DFT results

DFT-r2SCAN predicts that CuNi(CN)₄ [Cmmm, No. 65] has a magnetic moment of 0.0 μB/atom.
DFT-r2SCAN predicts that ThMn12-type ZrFe₁₂ has a formation energy of 0.0 eV/atom.
DFT-r2SCAN predicts that BaZnPb [P6₃/mmc, No. 194] has a shear modulus of 25.2 GPa and a Young's modulus of 61 GPa.
r2SCAN+U gives Mn₃SbO₆ [P1, No. 1] a volume of 12 Å³/atom.
PBEsol+DMFT at 600 K with a fixed double counting, paramagnetic predicts that CoFeSe4 [P2/m] (double counting: fixed, kelvin: 600) has a paramagnet's gap by DMFT of 0.0 eV, a mass enhancement by DMFT of 2.0, an electronic heat capacity coefficient γ by DMFT, per formula unit of 19.2 mJ/(mol K²), a paramagnet's largest lasting local moment along one axis by DMFT of 0.7 μB and a largest instantaneous local moment along one axis by DMFT of 1.58 μB.
DFT-r2SCAN gives CePtBi [P6₃mc, No. 186] a formation energy of -1.0 eV/atom.
DFT-r2SCAN gives ScMgPtAu [F4̄3m, No. 216] a volume of 18 Å³/atom.
r2SCAN+rVV10 predicts that SrHfTe3 [Pnma] has a magnetic moment of 0.0 μB/atom.
r2SCAN+rVV10 gives FeSi-type RuSi [P2₁3, No. 198] a magnetic moment of 0.0 μB/atom.
Measurements on TaO2 (P42/mnm) find a band gap of 0.3 eV (film, spectroscopic ellipsometry). DFT-HSE06 predicts that TaO₂ [P2₁/c, No. 14] has a theoretical least direct gap of 1.37 eV.
r2SCAN+rVV10 predicts that FeSe [I-4m2] (remark: the magnetic order is undecided) has a magnetic moment of 0.0 μB/atom.
DFT-r2SCAN predicts that CsMgAlF₆ [Imma, No. 74] has a centre of the filled Cs p states of -4.38 eV and an empty range of energy above the Cs p band of 0.00 eV.